Simulation summary

Calculations on rock-salt InAs with PBE+rVV10L yield a second-order elastic constant C44 of 15.07 GPa, a ν_VRH of 0.323, a longitudinal wave velocity of the polycrystalline aggregate of 3.866 km/s, a polycrystalline transverse sound velocity of 1.978 km/s and an elastic-constant Debye temperature TD of 230.7 K. In experiments on InAs (F-43m), the Poisson's ratio is 0.28 (polycrystal), the longitudinal speed of sound is 4.28 km/s and the transverse speed of sound is 2.35 km/s. In experiments on InAs (sphalerite, F-43m), the Debye temperature is 249 K (0 K).

Calculations on B2 RhAl in Pm-3m with DFT-PBE yield a second-order elastic constant C44 of 109.2 GPa, a direction-averaged ωp of 4.859 eV, a direction-averaged ρλ of 17.03 10⁻¹⁶ Ω m², a ν_VRH of 0.298, a longitudinal wave velocity of the polycrystalline aggregate of 6.318 km/s and a polycrystalline transverse sound velocity of 3.386 km/s.

Calculations on tetragonal ThSbTe in P4/nmm, #129 with PET-OMat-S (machine-learned potential) yield a second-order elastic constant C44 of 31.85 GPa, a ν_VRH of 0.290, a longitudinal wave velocity of the polycrystalline aggregate of 3.612 km/s, a polycrystalline transverse sound velocity of 1.966 km/s and an elastic-constant Debye temperature TD of 209.7 K.

With DFT-r2SCAN, we obtain for simple cubic Ge in Pm-3m, #221 a second-order elastic constant C44 of 17.32 GPa, a ν_VRH of 0.331, a longitudinal wave velocity of the polycrystalline aggregate of 4.391 km/s, a polycrystalline transverse sound velocity of 2.206 km/s and an elastic-constant Debye temperature TD of 275.4 K. When Ge (Fd-3m) is measured, the longitudinal speed of sound is 5.41 km/s and the transverse speed of sound is 3.18 km/s (298 K, quasi-isotropic). When Ge (diamond type, Fd-3m) is measured, the Debye temperature is 360 K. When Ge (phase not stated) is measured, the Poisson's ratio is 0.279 (73 to 420 K).

Calculations on rhombohedral TiCaSc2O6 in R3, #146 with SevenNet-l3i5 (machine-learned potential) yield a second-order elastic constant C44 of 62.41 GPa, a ν_VRH of 0.311, a longitudinal wave velocity of the polycrystalline aggregate of 8.080 km/s, a polycrystalline transverse sound velocity of 4.230 km/s and an elastic-constant Debye temperature TD of 612.5 K.

Calculations on rhombohedral ordered MgS0.5Te0.5 in R3m, #160 with MACE-MPA-0 (machine-learned potential) yield a second-order elastic constant C44 of 13.09 GPa, a ν_VRH of 0.348, a longitudinal wave velocity of the polycrystalline aggregate of 4.725 km/s, a polycrystalline transverse sound velocity of 2.279 km/s and an elastic-constant Debye temperature TD of 249.1 K.

With DFT-PBEsol, we obtain for CuAu-type InCuS2 (remark: doubtful) a second-order elastic constant C44 of 35.01 GPa, a ν_VRH of 0.346, a longitudinal wave velocity of the polycrystalline aggregate of 4.761 km/s, a polycrystalline transverse sound velocity of 2.310 km/s and an elastic-constant Debye temperature TD of 281.1 K. Experimentally, InCuS2 (I-42d) has a Debye temperature of 273 K (calorimetric, low-temperature heat capacity).

Calculations on w-InN with DFT-PBEsol yield a second-order elastic constant C44 of 47.79 GPa, a ν_VRH of 0.327, a HV (empirical estimate) of 8.141 GPa, a longitudinal wave velocity of the polycrystalline aggregate of 5.496 km/s, a polycrystalline transverse sound velocity of 2.787 km/s and an elastic-constant Debye temperature TD of 373.7 K. As measured, it has a Vickers hardness of 11.2 GPa and a Debye temperature of 660 K (298 K). As measured, InN (P63mc) has a C44 of 55 GPa (film, grazing-incidence inelastic x-ray scattering).

Calculations on SnSiO3 in Pm-3m with DFT-PBE yield a second-order elastic constant C44 of 192.8 GPa, a ν_VRH of 0.259, a longitudinal wave velocity of the polycrystalline aggregate of 7.527 km/s, a polycrystalline transverse sound velocity of 4.293 km/s and an elastic-constant Debye temperature TD of 654.4 K.

With PET-MAD-S 1.6 (machine-learned potential), we obtain for K6TaNbSe8 in R3 a second-order elastic constant C44 of 9.38 GPa, a ν_VRH of 0.327, a longitudinal wave velocity of the polycrystalline aggregate of 2.688 km/s, a polycrystalline transverse sound velocity of 1.362 km/s and an elastic-constant Debye temperature TD of 142.3 K.

With PET-MAD-S 1.6+D3(BJ) (machine-learned potential), we obtain for tetragonal ordered Zn0.5Hg0.5S in P-4m2, #115 a second-order elastic constant C44 of 25.22 GPa, a ν_VRH of 0.367, a longitudinal wave velocity of the polycrystalline aggregate of 3.896 km/s, a polycrystalline transverse sound velocity of 1.786 km/s and an elastic-constant Debye temperature TD of 213.0 K.

Calculations on tetragonal Sn2KCsBr6 in P4/mmm, #123 with SevenNet-l3i5 (machine-learned potential) yield a second-order elastic constant C44 of 3.82 GPa.

Calculations on hexagonal BiSnCu2 in P-6m2, #187 with MACE-MPA-0 (machine-learned potential) yield a second-order elastic constant C44 of 27.99 GPa, a ν_VRH of 0.354, a longitudinal wave velocity of the polycrystalline aggregate of 3.179 km/s, a polycrystalline transverse sound velocity of 1.512 km/s and an elastic-constant Debye temperature TD of 184.7 K.

With PET-OMAD-S (machine-learned potential), we obtain for Si5Ge4Sn in R3m a second-order elastic constant C44 of 31.60 GPa, a ν_VRH of 0.279, a HV (empirical estimate) of 5.580 GPa, a longitudinal wave velocity of the polycrystalline aggregate of 5.429 km/s, a polycrystalline transverse sound velocity of 3.007 km/s and an elastic-constant Debye temperature TD of 354.2 K.

Calculations on cubic InCa2Li in Fm-3m, #225 with PBE+D3(BJ) yield a second-order elastic constant C44 of 32.77 GPa, a ν_VRH of 0.214, a longitudinal wave velocity of the polycrystalline aggregate of 4.401 km/s, a polycrystalline transverse sound velocity of 2.656 km/s and an elastic-constant Debye temperature TD of 290.0 K.

With DFT-PBEsol, we obtain for cubic Ag in Fm-3m, #225 a second-order elastic constant C44 of 53.55 GPa, a ν_VRH of 0.366, a longitudinal wave velocity of the polycrystalline aggregate of 3.929 km/s, a polycrystalline transverse sound velocity of 1.808 km/s and an elastic-constant Debye temperature TD of 237.5 K. When it is measured, the C44 is 46 GPa (fcc, single crystal), the Poisson's ratio is 0.38 (fcc), the longitudinal speed of sound is 3.6 km/s (isotropic), the transverse speed of sound is 1660 m/s and the Debye temperature is 215 K (representative value).

With DFT-PBE, we obtain for tetragonal VAl in P4/mmm, #123 a second-order elastic constant C44 of 121.0 GPa.

With SCAN, we obtain for B2 CdAg a second-order elastic constant C44 of 55.88 GPa.

With SevenNet-0 (machine-learned potential), we obtain for tetragonal Ga2AlP3 in I-4m2, #119 a second-order elastic constant C44 of 34.51 GPa, a ν_VRH of 0.331, a HV (empirical estimate) of 4.304 GPa, a longitudinal wave velocity of the polycrystalline aggregate of 5.729 km/s, a polycrystalline transverse sound velocity of 2.880 km/s and an elastic-constant Debye temperature TD of 349.2 K.

Calculations on trigonal ordered Si0.5Ge0.5 in P3m1, #156 with PET-OMat-S (machine-learned potential) yield a second-order elastic constant C44 of 46.44 GPa, a ν_VRH of 0.207, a HV (empirical estimate) of 7.967 GPa, a longitudinal wave velocity of the polycrystalline aggregate of 6.121 km/s, a polycrystalline transverse sound velocity of 3.722 km/s and an elastic-constant Debye temperature TD of 437.2 K.

With SevenNet-l3i5 (machine-learned potential), we obtain for trigonal SnInCu in P3m1, #156 a second-order elastic constant C44 of 7.61 GPa, a ν_VRH of 0.453, a longitudinal wave velocity of the polycrystalline aggregate of 2.881 km/s, a polycrystalline transverse sound velocity of 0.842 km/s and an elastic-constant Debye temperature TD of 101.4 K.

Calculations on trigonal AlIn2P2As in P3m1, #156 with GFN1-xTB (tight binding) yield a second-order elastic constant C44 of 18.55 GPa.

Calculations on tetragonal Ni2AsBr in P-4m2, #115 with MACE-MPA-0 (machine-learned potential) yield a second-order elastic constant C44 of 7.62 GPa, a ν_VRH of 0.365, a longitudinal wave velocity of the polycrystalline aggregate of 3.302 km/s, a polycrystalline transverse sound velocity of 1.522 km/s and an elastic-constant Debye temperature TD of 191.3 K.

Calculations on tetragonal NiCoMn in I4mm, #107 with MACE-MPA-0 (machine-learned potential) yield a second-order elastic constant C44 of 126.8 GPa, a ν_VRH of 0.187, a longitudinal wave velocity of the polycrystalline aggregate of 5.079 km/s, a polycrystalline transverse sound velocity of 3.151 km/s and an elastic-constant Debye temperature TD of 461.9 K.